DFT results

[MACE-MPA-0 (machine-learned potential)] Ti₃Hf (#194): ΔE_f = 0.02 eV/atom
[SevenNet-l3i5 (machine-learned potential)] Ca2ZrHfO6 (I4/m) (remark: without LO-TO splitting): highest phonon wavenumber at q = 0 (without LO–TO splitting) = 815 cm⁻¹
[DFT (PBEsol)] K₃NbO₈ (#121), under biaxial strain of +2% in the (110) plane: lattice constant a = 6.806 Å, c-axis lattice parameter = 7.920 Å, calculated density = 3.064 g/cm3, mean nearest-neighbour distance = 1.828 Å, shortest O–neighbor distance in the first coordination shell = 1.487 Å, largest O–ligand distance in the first coordination shell = 1.489 Å [lab value: unstrained K3NbO8 (I-42m): a = 6.803 Å (powder X-ray diffraction)]
[DFT (PBE)] CrMoN₂ (#156), in the WMoN₂ lattice: average DOS within approximately ±0.2 eV of the Fermi level = 0.334 states/eV per atom, electron spin polarization in an energy window around E_F = 13.57 %, max. atomic spin moment m_s = 2.251 μB
[SevenNet-0 (machine-learned potential)] vacancy-ordered double perovskite Rb₂SnCl₆: shear modulus (VRH average) = 1.36 GPa, isotropic Young's modulus in the Voigt–Reuss–Hill (VRH) scheme = 3.83 GPa, second-order elastic constant C11 = 10.69 GPa, second-order elastic constant C12 = 5.38 GPa, second-order elastic constant C44 = 0.84 GPa, isotropic Poisson ratio (VRH) = 0.411
[DFT (PBE)] SnGeSi6 (R3m), at 1 GPa: V/N = 22.2 Å³/atom
[HSE06@PBE] MgTe (F-43m): computed direct gap E_g,dir = 3.088 eV [lab value: band gap = 3.4 eV (zincblende, direct, low temperature)]
[DFT (PBEsol)] Cu₂Ga₃Al₃ (#115), at p = 20 GPa: V/N = 13.0 Å³/atom
[DFT (PBEsol)] ZrN (P63/mmc): softest optical mode frequency at q = 0 (negative if unstable) = 125.6 cm⁻¹
[hybrid DFT (HSE06)] Sn₂SbVO₆ (#25), in the Sn₂SbNbO₆ lattice: max. atomic spin moment m_s = 0.687 μB
[DFT (r2SCAN)] TiHfSi4 (F222), on the lattice of TiVSi4: average DOS within approximately ±0.2 eV of the Fermi level = 0.292 states/eV per atom
[PBE+D3(BJ)+SOC] S (#152): computed E_g = 1.50 eV [lab value: S (Fddd): band gap = 2.5 eV]